First-principles data

With HSE06, we obtain for a Pb4CdS3Se2(11-20) slab (space group #160) (8.3 Å thick film) a computed E_g (direct) of 2.287 eV. With EV93, we obtain for a SnGe2(100) slab (space group #12) (18.9 Å film with H-terminated surfaces) a computed E_g (direct) of 0.297 eV. Calculations on the (100) surface of CaBe2N2 (space group I4/mcm) (11.1 Å film) with PBEsol yield a computed E_g (direct) of 2.188 eV. Calculations on a CaBi2O4(010) slab (space group #43) (6.0 Å thick film) with HSE06 yield a computed E_g (direct) of 3.585 eV. With HISS, we obtain for a Cs2PdSb2(010) slab (space group #63) (22.6 Å thick film) a computed E_g (direct) of 1.668 eV. Calculations on the (010) surface of BaYNO (space group Pca21) (8.4 Å film) with HSE06 yield a computed E_g (direct) of 1.831 eV. Calculations on a Zr2PtGe2(100) slab (space group #127) (6.5 Å thick film) with HISS yield a computed E_g (direct) of 0.655 eV. With r2SCAN+D3(BJ), we obtain for a sheet of InGaS2Se (space group Cmc21) (1 layer) a computed E_g (direct) of 2.597 eV. With sX-LDA, we obtain for a Fr2NaAlCl6(110) slab (space group #225) (7.3 Å thick film) a computed E_g (direct) of 4.694 eV. Calculations on Pb3SnSe3Te (space group #99) with HSE06 (remark: doubtful: the gap is so narrow that the bands may be crossed or inverted) yield a computed E_g (direct) of 0.177 eV. As measured, bulk Mg2SiO4 (forsterite, Pnma) has a band gap of 8.7 eV (300 K, normal-incidence specular reflectance). Calculations on the (001) surface of Mg2SiO4 (magnesium orthosilicate) (space group #70) (8.1 Å thick film) with r2SCAN yield a computed E_g (direct) of 3.946 eV. With rev-vdW-DF2, we obtain for Mg2GeSiN4 (space group #31) a computed E_g (direct) of 2.590 eV. With HSE06, we obtain for LaBiO3 (space group #62) a computed E_g (direct) of 3.850 eV. Calculations on Sc2InN3 (space group #59) with HSE12 yield a computed E_g (direct) of 2.500 eV. With HSE06, we obtain for a FrLuSe2(11-20) slab (space group #166) (4.1 Å thick film) a computed E_g (direct) of 3.292 eV. Calculations on a Na2SrO2(11-20) slab (space group #164) (11.2 Å thick film) with HSE06 yield a computed E_g (direct) of 3.076 eV. Calculations on the (010) surface of CaBiS2Br (space group C2/m) (8.0 Å film) with HSE12 yield a computed E_g (direct) of 3.349 eV. With LAK, we obtain for a Mg2Pb3S4Se(11-20) slab (space group #166) (4.0 Å thick film) a computed E_g (direct) of 2.942 eV. With HSE06, we obtain for a CuGa2AsSe2(010) slab (space group #36) (10.3 Å thick film) a computed E_g (direct) of 1.639 eV. With HSE06, we obtain for an Y3CuO6(110) slab (space group #2) (8.6 Å thick film) a computed E_g (direct) of 2.346 eV. With HSE06, we obtain for AgZnPO4 (silver zinc phosphate) (space group #82) a computed E_g (direct) of 4.337 eV. Calculations on a KIBr2(10-10) slab (space group #166) (9.1 Å thick film) with HSE06 yield a computed E_g (direct) of 2.809 eV. Calculations on a Sc4GeO8(100) slab (space group #12) (10.1 Å thick film) with HISS yield a computed E_g (direct) of 6.648 eV. Calculations on the (100) surface of K2MgSnTe4 (space group I-42m) (8.6 Å film) with GW (G0W0@r2SCAN) yield a computed E_g (direct) of 3.617 eV. Calculations on a 2D sheet of InGa3Te2Se2 (space group #8) (layer count 2) with GW (G0W0@r2SCAN) yield a computed E_g (direct) of 1.731 eV. Experiment gives RbSb (P212121) a band gap of 0.88 eV. With optPBE-vdW, we obtain for RbSb (space group #14) a computed E_g (direct) of 0.702 eV. Calculations on BaInAlTe4 (space group #125) with HISS+SOC yield a computed E_g (direct) of 1.777 eV. With HISS, we obtain for a Mg2Si3O8(110) slab (space group #12) (4.7 Å thick film) a computed E_g (direct) of 7.203 eV. Experimentally, bulk SnCl2 (Pnma) has a band gap of 3.9 eV (300 K, diffuse reflectance). Calculations on a 2D sheet of SnCl2 (tin(II) chloride) (space group #12) (layer count 2) with HSE06 yield a computed E_g (direct) of 3.483 eV and a reciprocal of the direction-averaged inverse hole effective mass of 1.623 mₑ. Calculations on a Cd2HgS2Se(100) slab (space group #36) (6.3 Å thick film) with LDA yield a computed E_g (direct) of 1.417 eV. Calculations on a CdAlAsSe(11-20) slab (space group #160) (4.1 Å thick film) with TASK yield a computed E_g (direct) of 3.563 eV. Calculations on a CsScGeBr6(11-20) slab (space group #149) (10.5 Å thick film) with SG4 yield a computed E_g (direct) of 2.717 eV.